{"formula": "SrZrF₆ (strontium hexafluorozirconate)", "sg": "Cmme, no. 67", "case": "(110) surface", "xc": "DFT-r2SCAN", "VBM depth below vacuum [eV]": 8.96}
{"formula": "nickel orthosilicate spinel", "case": "(100) surface", "xc": "r2SCAN+U", "VBM depth below vacuum [eV]": 6.82}
{"formula": "alpha-GaO(OH)", "sg": "Pnma", "case": "(100) surface", "xc": "DFT-r2SCAN", "VBM depth below vacuum [eV]": 7.77}
{"formula": "Mn₂GeO₄ (manganese orthogermanate)", "sg": "Pbam, no. 55", "case": "(111) surface", "xc": "r2SCAN+U", "VBM depth below vacuum [eV]": 4.76}
{"formula": "mazorite (barium orthophosphate)", "case": "(0001) surface", "xc": "DFT-r2SCAN", "VBM depth below vacuum [eV]": 4.50}
{"formula": "YMoF₆", "sg": "R3̄, no. 148", "case": "(011̄2) surface", "xc": "DFT-r2SCAN", "VBM depth below vacuum [eV]": 5.60}
{"formula": "Mg₃SbN", "sg": "Pm3̄m, no. 221", "case": "(100) surface", "xc": "r2SCAN+rVV10", "VBM depth below vacuum [eV]": 4.85}
{"formula": "molybdenite (molybdenum disulphide)", "sg": "P6₃/mmc, no. 194", "case": "(0001) surface", "xc": "r2SCAN+rVV10", "VBM depth below vacuum [eV]": 5.70, "measured": "MoS2 (2H monolayer, P63/mmc): ionisation energy = 6.02 eV (monolayer, UPS)"}
{"formula": "chalcopyrite zinc germanium arsenide", "case": "(110) surface", "xc": "DFT-r2SCAN", "VBM depth below vacuum [eV]": 5.18}
{"formula": "CsLi₂(OH)₃", "sg": "P2₁/m, no. 11", "case": "(001) surface", "xc": "DFT-r2SCAN", "VBM depth below vacuum [eV]": 4.82}
{"formula": "CaMgSi", "sg": "P4/nmm", "case": "(001) surface", "xc": "DFT-r2SCAN", "VBM depth below vacuum [eV]": 2.17}
{"formula": "Ca₂SCl₂", "sg": "P3̄m1, no. 164", "case": "(0001) surface", "xc": "DFT-r2SCAN", "VBM depth below vacuum [eV]": 7.36}
{"formula": "KBiO₂", "sg": "C2/c, no. 15", "case": "(010) surface", "xc": "DFT-r2SCAN", "VBM depth below vacuum [eV]": 4.02}
{"formula": "Zn2HfO4", "sg": "C2/m", "case": "(100) surface", "xc": "r2SCAN+rVV10", "VBM depth below vacuum [eV]": 6.27}
{"formula": "Sr₂SnO₄ (strontium orthostannate)", "sg": "P4₂/ncm, no. 138", "case": "(001) surface", "xc": "DFT-r2SCAN", "VBM depth below vacuum [eV]": 4.41}
{"formula": "NaSCN (sodium thiocyanate)", "sg": "Pnma, no. 62", "case": "(011) surface", "xc": "r2SCAN+rVV10", "VBM depth below vacuum [eV]": 6.09}